compound  symmetry  system  functional  remark  result  experimental value
Ag5BiO5  C2/m, monoclinic  +0.8% biaxial strain in the (001) plane  r2SCAN meta-GGA  -  unit-cell parameter a 11.53 Å; cell length b 4.439 Å; unit-cell parameter c 7.092 Å; D_calc 8.523 g/cm^3; avg. NN distance rNN 2.198 Å; smallest first-neighbour distance of oxygen 2.110 Å  -
CdCoAl4O8  F-43m, cubic  -  r2SCAN meta-GGA  -  unit-cell parameter a 8.242 Å; D_calc 4.831 g/cm^3; avg. NN distance rNN 1.936 Å  -
Cs2SeS2  Cmc21  -  HSE06 hybrid DFT  -  unit-cell parameter a 7.885 Å; cell length b 11.15 Å; unit-cell parameter c 8.342 Å; D_calc 3.702 g/cm^3; avg. NN distance rNN 2.747 Å; smallest first-neighbour distance of sulfur 2.214 Å  -
M-Nb2O5  I4/mmm  -  HSE06 hybrid DFT  -  unit-cell parameter a 20.39 Å; unit-cell parameter c 3.786 Å; D_calc 4.486 g/cm^3; avg. NN distance rNN 1.847 Å; smallest first-neighbour distance of oxygen 1.759 Å; maximum first-shell bond length around oxygen 2.011 Å  a = 20.44, c = 3.832 Å (M, X-ray powder diffraction), density = 4.4 g/cm³ (M, X-ray density)
Ru5Pt2Si2Ge2  P3m1, trigonal  at 15 GPa  r2SCAN meta-GGA  -  unit-cell parameter a 4.021 Å; unit-cell parameter c 10.97 Å; D_calc 11.86 g/cm^3; avg. NN distance rNN 2.440 Å; smallest first-neighbour distance of platinum 2.538 Å; maximum first-shell bond length around platinum 3.026 Å  -
Bi2Sn3Sb6  R3m  at 1 GPa  r2SCAN meta-GGA  -  unit-cell parameter a 4.385 Å; unit-cell parameter c 59.99 Å; D_calc 7.502 g/cm^3; avg. NN distance rNN 3.003 Å; smallest first-neighbour distance of bismuth 3.021 Å; maximum first-shell bond length around bismuth 3.368 Å  -
ZrTaCoSi2  I-4m2  -  DFT (PBEsol)  -  unit-cell parameter a 3.768 Å; unit-cell parameter c 10.94 Å; D_calc 8.279 g/cm^3; avg. NN distance rNN 2.485 Å  -
Sn6Si3C  I-4m2, tetragonal  at 1 GPa  r2SCAN meta-GGA  -  unit-cell parameter a 4.105 Å; unit-cell parameter c 30.53 Å; D_calc 5.220 g/cm^3; avg. NN distance rNN 2.484 Å; smallest first-neighbour distance of silicon 2.414 Å; maximum first-shell bond length around silicon 2.569 Å  -
C8H10N2O6  P1, triclinic  +1.2% uniaxial strain along [100]  r2SCAN+D3(BJ)  -  unit-cell parameter a 4.888 Å; cell length b 5.276 Å; unit-cell parameter c 9.432 Å; D_calc 1.637 g/cm^3; avg. NN distance rNN 1.101 Å; smallest first-neighbour distance of hydrogen 0.978 Å  C8H10N2O6 (P1): a = 4.918, b = 5.49, c = 9.532 Å (293 K, X-ray diffraction, on the paper's own axes)
Ta2VSnSe8  P3m1, trigonal  -  r2SCAN+rVV10  -  unit-cell parameter a 3.575 Å; unit-cell parameter c 25.09 Å; D_calc 6.957 g/cm^3; avg. NN distance rNN 2.600 Å; smallest first-neighbour distance of tin 2.646 Å; maximum first-shell bond length around tin 2.651 Å  -
HfTiTe4  P2/c  -  r2SCAN+D3(BJ)  -  unit-cell parameter a 6.653 Å; cell length b 7.767 Å; unit-cell parameter c 6.705 Å; D_calc 7.062 g/cm^3; avg. NN distance rNN 2.798 Å; angle β between the conventional lattice vectors a and c 90.12 °  -
CaInVF6  P312, trigonal  -1% uniaxial strain along [0001]  HSE06 hybrid DFT  -  unit-cell parameter a 5.762 Å; unit-cell parameter c 5.731 Å; D_calc 3.223 g/cm^3; avg. NN distance rNN 2.084 Å; smallest first-neighbour distance of vanadium 1.953 Å; maximum first-shell bond length around vanadium 1.953 Å  -
Co4PdCu  P-6  +1.6% uniaxial strain along [11-20]  DFT (PBEsol)  -  unit-cell parameter a 4.368 Å; unit-cell parameter c 4.096 Å; D_calc 9.843 g/cm^3; avg. NN distance rNN 2.480 Å; smallest first-neighbour distance of cobalt 2.459 Å; maximum first-shell bond length around cobalt 2.661 Å  -
Ga3NAs2  I-4m2, tetragonal  +1.6% biaxial strain in the (001) plane  r2SCAN meta-GGA  -  unit-cell parameter a 3.815 Å; unit-cell parameter c 15.43 Å; D_calc 5.515 g/cm^3; avg. NN distance rNN 2.263 Å; smallest first-neighbour distance of arsenic 2.402 Å; maximum first-shell bond length around arsenic 2.406 Å  -
Mo2MnNi2Al10  Cm, monoclinic  -  DFT (PBE)  -  unit-cell parameter a 5.146 Å; cell length b 17.27 Å; unit-cell parameter c 5.072 Å; angle β between the conventional lattice vectors a and c 97.80 °  -
Rh2AlIn  P-3m1, trigonal  -  r2SCAN meta-GGA  -  unit-cell parameter a 4.380 Å; unit-cell parameter c 10.80 Å; D_calc 9.655 g/cm^3; avg. NN distance rNN 2.572 Å  -
Mn3Fe3Co2Ni2  P4mm  -  DFT (PBEsol)  doubtful  unit-cell parameter a 2.435 Å; unit-cell parameter c 17.53 Å; D_calc 9.069 g/cm^3; avg. NN distance rNN 2.433 Å  -
La2VNiO6  R-3, rhombohedral  -1% biaxial strain in the (0001) plane  r2SCAN meta-GGA  not the ground state  unit-cell parameter a 5.515 Å; unit-cell parameter c 13.28 Å; D_calc 6.888 g/cm^3; avg. NN distance rNN 2.028 Å; smallest first-neighbour distance of lanthanum 2.402 Å; maximum first-shell bond length around lanthanum 2.402 Å  -
NiPdAuZn3  I4/mmm, tetragonal  -1.5% biaxial strain in the (110) plane  r2SCAN meta-GGA  -  unit-cell parameter a 3.978 Å; unit-cell parameter c 20.61 Å; D_calc 11.37 g/cm^3; avg. NN distance rNN 2.583 Å; smallest first-neighbour distance of zinc 2.479 Å; maximum first-shell bond length around zinc 2.960 Å  -
CsRb3Cu2Sn2  Pm, monoclinic  -0.5% biaxial strain in the (010) plane  DFT (PBEsol)  -  unit-cell parameter a 6.176 Å; cell length b 6.739 Å; unit-cell parameter c 7.927 Å; D_calc 4.117 g/cm^3; avg. NN distance rNN 3.065 Å; smallest first-neighbour distance of tin 2.481 Å  -
Zr4Pt7Ge6  Im-3m, cubic  -  r2SCAN meta-GGA  -  unit-cell parameter a 8.316 Å; D_calc 12.51 g/cm^3; avg. NN distance rNN 2.678 Å; smallest first-neighbour distance of zirconium 2.940 Å; maximum first-shell bond length around zirconium 2.985 Å  -
FeAu8  I4/mmm, tetragonal  -  DFT (PBEsol)  -  unit-cell parameter a 8.688 Å; unit-cell parameter c 3.945 Å; D_calc 18.19 g/cm^3; avg. NN distance rNN 2.811 Å  -
silver tantalate (AgTaO3)  C2/m, monoclinic  -  r2SCAN meta-GGA  -  unit-cell parameter a 10.35 Å; cell length b 3.794 Å; unit-cell parameter c 6.901 Å; D_calc 8.409 g/cm^3; avg. NN distance rNN 1.983 Å; angle β between the conventional lattice vectors a and c 101.1 °  AgTaO3 (perovskite type): density = 9.244 g/cm³ (X-ray cell volume)
D0c Pt3Al  -  -  DFT (PBEsol)  -  unit-cell parameter a 5.450 Å; unit-cell parameter c 7.817 Å; D_calc 17.52 g/cm^3; avg. NN distance rNN 2.614 Å  Pt3Al (phase not stated): density = 17.453 g/cm³ (X-ray)